Simulation summary

According to GGA-PBEsol, tetragonal IrRu2 in I4/mmm, No. 139 has an atomic volume of 13.6 Å^3/atom. According to r²SCAN, trigonal Nb3VGa2C2 in P3m1, No. 156 has an atomic volume of 13.8 Å^3/atom. At the GGA-PBEsol level, tetragonal ordered Ta0.5Nb0.5Co2Al3 in I4/mmm, No. 139 (+1% biaxial strain in the (100) plane) shows an atomic volume of 13.1 Å^3/atom. When Cs2SiP2 (Ibam) is measured, the volume is 32.66 Å³/atom (diffraction). According to GGA-PBEsol, orthorhombic Cs2SiP2 in Ibam, No. 72 has an atomic volume of 32.0 Å^3/atom.